Simulation summary

half-Heusler PtTiGe, ε_[110] = -0.75%, uniaxial | PET-OMAD-S (machine-learned potential) | cell volume per atom: 17.2 Å3/atom
PdPtRu2 (P4/mmm) | HSE06 (remark: without LO-TO splitting) | top zone-centre optical mode: 215 1/cm
Ga5PAs4 (Imm2) | HISS+SOC | electron effective mass m*: 0.09 m0
SnZn4GeO8 (C2/m) | LDA | computed energy band gap: 0.66 eV
titanium disulfide (Pca2_1) | AM05 | ΔEf: -1.09 eV per atom [experiment: TiS2 (hexagonal, P-3m1): formation enthalpy -407.1 kJ/mol (298 K)]
Ta2AlC MAX phase (P63/mmc), -3% biaxial strain in the (11-20) plane | PBEsol | minimum optical phonon frequency ω_min at the Γ point (imaginary modes negative): 70.22 1/cm
NaCsPH (P3m1), pressurized to 3 GPa | r2SCAN | minimum optical phonon frequency ω_min at the Γ point (imaginary modes negative): 110.5 1/cm | average electronic part of the relative permittivity: 4.402 | direction-averaged n(0): 2.098 | optical birefringence (extraordinary minus ordinary): -0.042
delafossite CuLaO2, -2.4% biaxial strain parallel to (0001) | PBEsol | computed smallest valence-to-conduction band gap at the same k-point: 2.530 eV
AgVSi2 (P4/mmm) | HSE06 | minimum optical phonon frequency ω_min at the Γ point (imaginary modes negative): -73.96 1/cm
NbHf3C2Si2 (P3m1) | SCAN+rVV10 | D(E) averaged from about 0.2 eV below to about 0.2 eV above EF: 0.419 states/eV per atom
BiSeO (I4/mmm), +2% uniaxial strain along [001], other dimensions held | r2SCAN | computed energy band gap: 0.64 eV
AlInO2 (I4mm) | AFQMC | cohesion energy: 5.021 eV per atom
Bi5Ga2In3 (R3m) | r2SCAN | ΔEf: -0.04 eV per atom
MoNbS3Se (P3m1), ε_[11-20] = +1.5%, uniaxial | rev-vdW-DF2 | cell volume per atom: 19.6 Å3/atom
Al7As5Sb2 (R3m) | PET-OMat-S (machine-learned potential) (remark: without LO-TO splitting) | top zone-centre optical mode: 367 1/cm
Mo4TiNb (P3m1) | PBEsol (remark: without LO-TO splitting) | top zone-centre optical mode: 293 1/cm
HgNb3 (Pm-3n) | r2SCAN | minimum optical phonon frequency ω_min at the Γ point (imaginary modes negative): 64.32 1/cm
CaInMnF6 (P312) | PBEsol (remark: doubtful) | D(E) averaged from about 0.2 eV below to about 0.2 eV above EF: 0.431 states/eV per atom
Al2SSe2 (Cc), -2% biaxial strain parallel to (010) | PBEsol | minimum optical phonon frequency ω_min at the Γ point (imaginary modes negative): 66.94 1/cm | average electronic part of the relative permittivity: 5.968 | direction-averaged n(0): 2.443
Bi2O2Se (I4/mmm), at 5 GPa | OFR2 | cell volume per atom: 17.4 Å3/atom [experiment: Bi2O2Se (I4/mmm) at ambient pressure: volume 18.49 Å³/atom (diffraction)]
Mg2Cd2ZnSe5 (Imm2) | CAM-B3LYP+SOC | cell volume per atom: 26.7 Å3/atom
SnCdCuAgSeS3 (P1), -3% biaxial strain parallel to (010) | PBEsol | cell volume per atom: 22.4 Å3/atom
silicon monotelluride (Cmc2_1) | SG4 (remark: doubtful: it includes the strain energy of another functional's geometry) | ΔEf: 0.04 eV per atom
boron nitride (F-43m), +2.4% axial strain along [001] at fixed cross-section | HSE06 | computed energy band gap: 5.55 eV [experiment: unstrained BN (β, F-43m): band gap 6.27 eV (indirect)]